PBE predicts that SnGeSi6 in P-42m (under 0.5 GPa) has a volume of 22.4 Å³/atom.
HSE06@PBE predicts that Ge3Si3N8 in R-3m (+0.5% (0001) biaxial strain) has a computed smallest direct gap of 2.796 eV.
PBEsol predicts that TaNbN2 in Cm (uniaxial strain ∥ [001]: +1.2%) has a volume of 11.3 Å³/atom.
SevenNet-0 (machine-learned potential) predicts that NiMn in P4/mmm (same cell size and shape as IrMn) has a bulk modulus of 100 GPa.
PBEsol gives CaCu2ZrS4 in Pc (+3.6% (100) biaxial strain) a lattice constant a of 6.055 Å, a lattice constant b of 7.019 Å, a lattice constant c of 6.742 Å, a density of 4.506 g/cm³, a mean distance to the nearest neighbour of 2.354 Å and a shortest distance from Zr to its first shell of neighbours of 2.537 Å.
PBEsol gives Hf2Zr2C3N in R3m a density of states within about 0.2 eV of the Fermi level of 0.158 states/eV per atom.
MACE-MPA-0 (machine-learned potential) predicts that CsCrP2Se7 in C2 (+1% axial strain along [100] at fixed cross-section) has an energy relative to the unstrained cell of 0.427 meV/atom and a uniaxial stress, positive in tension of 0.434 GPa.
PBEsol predicts that Cs4ZnCl6 in Im-3m (at 4.5 GPa) has a volume of 32.0 Å³/atom.
rev-vdW-DF2 gives SnOS in P3m1 (same cell size and shape as PtOS) a lowest optical phonon at the zone centre (negative if imaginary) of 281.1 cm⁻¹.
PBE predicts that SrNbAsO6 in P312 (remark: doubtful) has a hole mass (harmonic mean over directions) of 6.891 m_e.
PBEsol+D3(BJ) predicts that Zn2PCl in P3m1 (+2% (0001) biaxial strain) has an energy relative to the unstrained cell of 7.605 meV/atom and a mean in-plane stress, positive in tension of 2.861 GPa.
Experimentally, Si (Fd-3m) has a volume of 20.02 Å³/atom (diffraction). LDA predicts that lonsdaleite Si has a volume of 19.7 Å³/atom.
LAK predicts that a freestanding sheet of MoWS4 (+4.5% in-plane uniaxial strain perpendicular to the shortest lattice vector) has an electron affinity of 4.48 eV.
PBE gives Ba2RuTaO6 in P4/mmm a density of states within about 0.2 eV of the Fermi level of 0.290 states/eV per atom, a spin polarisation near the Fermi level of -37.57 % and a largest spin moment on one atom of 0.766 μB.
PBEsol gives GaAlO3 in Cm (under 1.5 GPa) a longest distance from Ga to its first shell of neighbours of 2.075 Å and a change in volume of -0.814 %.
PBEsol predicts that Zn3Pt3Si2 in Pmmm has a volume of 14.0 Å³/atom.
PBEsol predicts that Sc3Al2BN6 in C2/m has a density of 3.771 g/cm³, a mean distance to the nearest neighbour of 1.822 Å, a lattice constant a of 9.765 Å, a lattice constant b of 4.396 Å, a lattice constant c of 5.974 Å and a β of the conventional cell of 103.0 °.
HSE06 gives GeTiO4 in P63mc (remark: doubtful: it includes the strain energy of another functional's geometry) an energy relative to the P-6m2 order of -11.41 meV/atom.
revPBE gives ZnHgSSe in Pmm2 (+3% equibiaxial strain in (001), other strain components zero) (remark: doubtful: the gap is so narrow that the bands may be crossed or inverted) a computed smallest direct gap of 0.047 eV.
PBE gives a freestanding sheet of BiTaSe4 (-0.5% in-plane uniaxial strain perpendicular to the shortest lattice vector) a work function of 5.51 eV.
PBEsol gives TiNiSi2 in P4/mmm (+2.4% axial strain along [001] at fixed cross-section) a mean distance to the nearest neighbour of 2.603 Å, a shortest distance from Ni to its first shell of neighbours of 2.603 Å and a longest distance from Ni to its first shell of neighbours of 2.670 Å.
SevenNet-l3i5 (machine-learned potential) predicts that Fe2PtNi in P4/mmm has a volume of 12.6 Å³/atom.
PBEsol predicts that GaAlAs2 in P3m1 (+2% biaxial strain in the (0001) plane) has a volume of 23.7 Å³/atom.
PET-MAD-S 1.6 (machine-learned potential) gives Li2RuAl in F-43m a shear modulus (Hill average) of 38.42 GPa, a Young's modulus (Hill average) of 100.5 GPa, an elastic constant C11 of 111.2 GPa, an elastic constant C12 of 75.64 GPa, an elastic constant C44 of 63.97 GPa and a Poisson's ratio (Hill average) of 0.308.
HSE06@PBE predicts that GeSiO4 in P321 has a computed band gap of 5.86 eV.
PBE predicts that rutile GeO2 in P42/mnm (+1% biaxial strain in the (001) plane) has an energy relative to the unstrained cell of 1.529 meV/atom and a mean in-plane stress, positive in tension of 2.889 GPa.
rigid-ion Morse (force field) predicts that BaSrZrTiO6 in P4/nmm has a volume of 13.4 Å³/atom.
PBE+D3(BJ) gives 3R-GaSe (+1.5% (0001) biaxial strain) a strain normal to the (0001) plane of -1.022 %.
Tersoff (force field) predicts that zinc-blende ZnO (-3% (110) biaxial strain) has a lowest optical phonon at the zone centre (negative if imaginary) of 588.9 cm⁻¹.
PET-OMAD-S+D3(BJ) (machine-learned potential) predicts that HfZrS2Se2 in P-3m1 (+1% (0001) biaxial strain) has a volume of 21.7 Å³/atom.
When WSe2 (P63/mmc) is measured, the volume is 20.26 Å³/atom (diffraction). rev-vdW-DF2 gives 2H-WSe2 in P63/mmc a volume of 20.6 Å³/atom.
PBE gives In7P3Sb4 in Imm2 a lattice constant a of 4.491 Å, a lattice constant b of 4.491 Å, a lattice constant c of 44.32 Å, a density of 5.141 g/cm³, a mean distance to the nearest neighbour of 2.723 Å and a shortest distance from In to its first shell of neighbours of 2.638 Å.